First-principles data

DFT-HSE06 gives kesterite-type Cu2ZnGeSe4 (structure relaxed at the r²SCAN level) a calculated band gap of 1.05 eV. Experiment gives Cu2ZnGeSe4 (I-4) a band gap of 1.38 eV (powder, diffuse reflectance).
PBE0 predicts that wurtzite-derived BeSiN2 has a length of lattice vector a of 4.962 Å, a cell parameter along the b axis of 5.730 Å and a unit-cell edge length c of 4.660 Å. Experiment gives it a = 4.977, b = 5.747, c = 4.674 Å (diffraction, on the paper's own axes).
MACE-MPA-0 (a learned potential that was trained on PBE), at its own relaxed structure and not DFT's gives LuNi (Pnma) an atomic volume of 18.8 Å^3/atom.
DFT-r2SCAN predicts that cubic CaTiO3 has a calculated lowest direct bandgap of 2.80 eV. In the lab, CaTiO3 (orthorhombic perovskite, Pnma) shows a smallest direct gap of 3.5 eV (Gamma-Gamma, approximate).
PBE0 predicts that zinc-blende InAs (F-43m) has a TO(Γ) frequency of 215 cm^-1. When it is measured, the zone-centre TO phonon is 215 cm⁻¹ (zincblende, 298 K, infrared reflectivity).
r2SCANh predicts that cubic Laves phase ScNi2 has a formation energy of -0.45 eV atom⁻¹. Experimentally, it has a formation enthalpy of -129 kJ/mol (powder, direct synthesis calorimetry).
optB86b-vdW gives RhAs3 (Im-3) an elastic stiffness c33 of 232 GPa, an elastic stiffness c44 of 71.2 GPa and an elastic stiffness c66 of 71.2 GPa.
DFT-r2SCAN gives crocoite (PbCrO4) an elastic stiffness c33 of 69.4 GPa, an elastic stiffness c44 of 26.9 GPa and an elastic stiffness c66 of 17.5 GPa.
optB88-vdW predicts that Na2O2 (P-62m) has a length of lattice vector a of 6.200 Å and a unit-cell edge length c of 4.464 Å. Experiment gives Na2O2 (P-62m) a = 6.22, c = 4.47 Å.
revPBE gives defect chalcopyrite HgGa2S4 (I-4) a length of lattice vector a of 5.726 Å and a unit-cell edge length c of 10.517 Å. In the lab, it shows a = 5.49 Å.
MS2 gives elpasolite Cs2AgSbCl6 a calculated lowest direct bandgap of 2.55 eV.
r2SCAN+D4 gives Li2EuGeS4 (I-42m) (remark: in its own antiferromagnetic order) a net magnetic moment μ of 0.00 μ_B/atom.
DFT-PBEsol predicts that BaB6 (Pm-3m) has a formation energy of -0.44 eV atom⁻¹. In the lab, BaB6 (Pm-3m) shows a formation enthalpy of -79.6 kcal/mol (298 K).
DFT-HSE06 gives Ba2B6O9(OH)4 (P21) (structure relaxed at the r²SCAN level) a calculated lowest direct bandgap of 7.23 eV.
DFT-PBE predicts that perovskite KMgF3 has an electronic contribution to the dielectric constant of 2.07. Experiment gives it an electronic permittivity of 1.85 (single crystal, infrared reflectivity at room temperature).
BLYP predicts that Ca2CuO3 (Immm) has a longitudinal wave velocity v_l of 6.67 km/s, a transverse sound speed c_T of 3.71 km/s and a θ_Debye of 507 K. In the lab, it shows a Debye temperature of 521 K (single crystal, calorimetric, heat capacity).